spinel CdAl$_2$O$_4$ by DFT-r2SCAN -> lattice constant a 8.385 Å, density 5.190 g/cm³, mean distance to the nearest neighbour 1.965 Å, mean distance from O to its 4 nearest neighbours 1.983 Å
WZ InAs by DFT-r2SCAN -> lattice constant a 4.311 Å, lattice constant c 7.083 Å, density 5.527 g/cm³, mean distance to the nearest neighbour 2.643 Å, shortest distance between two atoms 2.643 Å [experimental value: a = 4.274 Å (wurtzite); InAs (zincblende, F-43m): density 5.667 g/cm³]
trigonal Ga$_2$AlP$_3$ (space group P3m1, trigonal) by DFT-PBEsol -> lattice constant a 3.855 Å, lattice constant c 18.87 Å
NbTi3O8 (space group Cmmm) by DFT-r2SCAN -> lattice constant a 6.569 Å, lattice constant b 6.619 Å, lattice constant c 5.973 Å
AuBe5-type ZrNi$_5$, substitutional hafnium on the zirconium site, 1 in 4 by DFT-PBE -> lattice constant a 6.699 Å, mean distance from the doped site to its 16 nearest neighbours 2.801 Å, change in volume per atom -0.308 %
Hf4InAlC2 (space group P-6m2) by DFT-PBE -> lattice constant a 3.298 Å, lattice constant c 14.64 Å
monoclinic SiO$_2$ (space group Cm, monoclinic) by DFT-PBE -> lattice constant a 10.47 Å, lattice constant b 15.25 Å, lattice constant c 9.028 Å [experimental value: a = 10.336, b = 15.018, c = 8.864 Å (298 K, synchrotron powder XRD, on the paper's own axes)]
trigonal ordered Ga$_{0.5}$Al$_{0.5}$N (space group P3m1, trigonal), substitutional oxygen on the nitrogen site (next to 1 Al and 3 Ga), under -2% of biaxial strain in the (0001) plane, 1 in 18 by DFT-PBEsol -> lattice constant a 3.083 Å, lattice constant c 5.187 Å, mean distance from the doped site to its 4 nearest neighbours 1.968 Å, change in volume per atom 0.774 %
WMoTe4 (space group P-6m2), Cr substituting for Mo, 1 in 4 by rev-vdW-DF2 -> lattice constant a 3.529 Å, lattice constant c 14.05 Å, mean distance from the doped site to its 6 nearest neighbours 2.660 Å, change in volume per atom -0.683 %
hexagonal BaI$_2$ (space group P$\bar{6}$2m, hexagonal), substitutional selenium on the iodine site (4-fold site), 16.7% Se by DFT-PBE -> lattice constant a 9.235 Å, lattice constant c 5.251 Å, mean distance from the doped site to its 4 nearest neighbours 3.245 Å, change in volume per atom -3.521 %
TlIn (space group R-3m) by DFT-PBE -> lattice constant a 3.476 Å, lattice constant c 16.91 Å
rhombohedral InGa$_2$AlO$_6$ (space group R3, rhombohedral), substitutional cadmium on the indium site, 1 in 4 by DFT-PBE -> lattice constant a 5.140 Å, lattice constant c 13.84 Å, mean distance from the doped site to its 6 nearest neighbours 2.276 Å, change in volume per atom 0.488 %
tetragonal SrAuSi$_3$ (space group I4mm, tetragonal), substitutional silver on the gold site, 1 in 5 by DFT-r2SCAN -> lattice constant a 4.431 Å, lattice constant c 9.930 Å, mean distance from the doped site to its 5 nearest neighbours 2.559 Å, change in volume per atom 0.342 %
Bi3SbTe6, sheet by DFT-PBEsol -> lattice constant a 4.307 Å, lattice constant b 7.478 Å, height between the outermost atoms 7.482 Å
hexagonal ordered Mo$_{0.5}$W$_{0.5}$S$_2$ (space group P$\bar{6}$m2, hexagonal), substitutional vanadium on the molybdenum site, under -1% of biaxial strain in the (0001) plane, 1 in 4 by PBE+D3(BJ) -> lattice constant a 3.119 Å, lattice constant c 11.96 Å, mean distance from the doped site to its 6 nearest neighbours 2.335 Å, change in volume per atom -1.538 %
monoclinic In$_4$Al$_2$N$_5$P (space group Cm, monoclinic), substitutional zinc on the aluminum site (site 2 of 2), 1 in 4 by DFT-PBEsol -> lattice constant a 18.50 Å, lattice constant b 3.371 Å, lattice constant c 5.796 Å, mean distance from the doped site to its 3 nearest neighbours 2.075 Å, change in volume per atom 0.196 %